Calculated properties

* cubic Mn4N (tetramanganese nitride) (Pm-3m, No. 221): AM05 total magnetic moment per atom 0.28 μ_B/atom; vs observed: saturation moment per atom 0.24 μB (net moment per unit cell of Mn4N)
* orthorhombic CrMnS4 (Cmmm, No. 65): DFT-PBE (remark: not the ground state) total magnetic moment per atom 0.83 μ_B/atom
* rhombohedral Mn3NSn (R-3m, No. 166), +1.5% biaxial strain in the (0001) plane: LAK total magnetic moment per atom 0.00 μ_B/atom; vs observed: unstrained Mn3NSn (perovskite, Pm-3m): saturation moment per atom 0.396 μB (ferromagnetic, per Mn atom)
* tetragonal NiCl2 (nickel chloride) (P42nm, No. 102): DFT-PBE total magnetic moment per atom 0.00 μ_B/atom
* L12 FeNi3 (Pm-3m, No. 221), -4.5% biaxial strain in the (001) plane: DFT (r2SCAN) total magnetic moment per atom 1.29 μ_B/atom; vs observed: unstrained FeNi3 (Cu3Au type, Pm-3m): saturation moment per atom 1.2 μB (0 K, ordered state)
* SrMnSbF (P4/nmm), +0.75% biaxial strain in the (001) plane: DFT-PBEsol total magnetic moment per atom 0.00 μ_B/atom
* L21 AlCo2Fe, +1% uniaxial strain along [001]: WC total magnetic moment per atom 1.24 μ_B/atom; vs observed: unstrained AlCo2Fe (Fm-3m): saturation moment per atom 1.32 μB (low temperature compared to Tc, SQUID magnetometry)
* trigonal Ag2O4PbTi (P-3m1, No. 164), at 4 GPa: revPBE total magnetic moment per atom 0.09 μ_B/atom
* PdNi (P-3m1), -2% biaxial strain in the (0001) plane: revPBE total magnetic moment per atom 0.48 μ_B/atom
* cubic FeMnPt6 (Fm-3m, No. 225): AM05 total magnetic moment per atom 1.08 μ_B/atom
* orthorhombic CuFe2Ni5 (Pmmm, No. 47), +0.5% biaxial strain in the (001) plane: DFT (r2SCAN) total magnetic moment per atom 1.22 μ_B/atom
* triclinic Cs2Fe2O7Ru2 (P-1, No. 2): PBE+U total magnetic moment per atom 0.00 μ_B/atom
* NiAs-type manganese antimonide (P63/mmc, No. 194), spins ferromagnetic: DFT-PBE total magnetic moment per atom 1.58 μ_B/atom; vs observed: MnSb (P63/mmc): saturation moment per atom 1.75 μB
* L10 FeNi: DFT (r2SCAN) total magnetic moment per atom 1.73 μ_B/atom; vs observed: FeNi (alloy, Fm-3m): saturation moment per atom 1.64 μB (magnetic induction)
* tetragonal O6RuSr2Zr (P4/mmm, No. 123), at 8 GPa: RPBE (remark: doubtful) total magnetic moment per atom 0.16 μ_B/atom
* tetragonal Mn2Pd5Pt (P4/mmm, No. 123), on the lattice of Mn2PtNi5: AM05 total magnetic moment per atom 0.95 μ_B/atom
* yavapaiite-type BaMoO8P2: revTPSS total magnetic moment per atom 0.17 μ_B/atom
* trigonal Mn5Si6V5 (P31m, No. 157), on the lattice of Nb5Mn5Si6: DFT-PBE total magnetic moment per atom 0.77 μ_B/atom
* tetragonal AlP2Ti (P-4m2, No. 115): DFT-PBE total magnetic moment per atom 0.22 μ_B/atom
* tetragonal Ba2FeO6Te (I4/mmm, No. 139): BLYP+U total magnetic moment per atom 0.42 μ_B/atom
* Pb2CeWS6 (P4/mmm): DFT-PBEsol (remark: doubtful) total magnetic moment per atom 0.07 μ_B/atom
* tetragonal CeCsO2 (P4/mmm, No. 123), +1% uniaxial strain along [001]: DFT (r2SCAN) (remark: doubtful: the run may have ended in a false, metastable or unconverged electronic or spin state) total magnetic moment per atom 0.07 μ_B/atom
* orthorhombic Ca4Ni6O16W (Fmm2, No. 42): DFT (r2SCAN) total magnetic moment per atom 0.00 μ_B/atom
* hexagonal Fe3Al (triiron aluminide) (P63/mmc, No. 194), at 12 GPa: DFT-PBEsol (remark: doubtful) total magnetic moment per atom 1.52 μ_B/atom; vs observed: Fe3Al (Fm-3m) at ambient pressure: saturation moment per atom 1.3 μB